In$_{0.767}$Ge$_{0.233}$Te [Fm$\bar{3}$m], chemically disordered alloy / r2SCAN+rVV10 / volume per atom: 28.9 Å3/atom
SrRu$_{0.5}$Ti$_{0.5}$O$_3$ [Pm$\bar{3}$m], chemically disordered alloy / r2SCAN / volume per atom: 12.0 Å3/atom
Bi$_7$Nb$_3$O$_{18}$ [P1] / r2SCAN / volume per atom: 14.7 Å3/atom
Y$_{0.25}$La$_{0.75}$PtAl [Pnma], chemically disordered alloy / r2SCAN / volume per atom: 21.2 Å3/atom
Ti5C4N [Immm] / r2SCAN / volume per atom: 10.0 Å3/atom
Sn$_2$SbTe [R3m] / r2SCAN+rVV10 / volume per atom: 31.0 Å3/atom
Ti$_3$SBr$_7$ [P3m1] / r2SCAN+U+rVV10 / volume per atom: 26.6 Å3/atom
Nb3TeI3Cl4 [P3m1] / r2SCAN+rVV10 / volume per atom: 27.9 Å3/atom
MoTe$_{0.121}$Se$_{1.879}$ [R3m], chemically disordered alloy / r2SCAN+rVV10 / volume per atom: 21.0 Å3/atom
ZrNbSe$_4$ [C2/m] / r2SCAN+rVV10 / volume per atom: 23.7 Å3/atom
ZrMn$_2$ [P6$_3$/mmc] / r2SCAN / volume per atom: 16.6 Å3/atom
cubic GeTe / r2SCAN+rVV10 / volume per atom: 26.3 Å3/atom; vs experiment: volume = 27.27 Å³/atom (diffraction)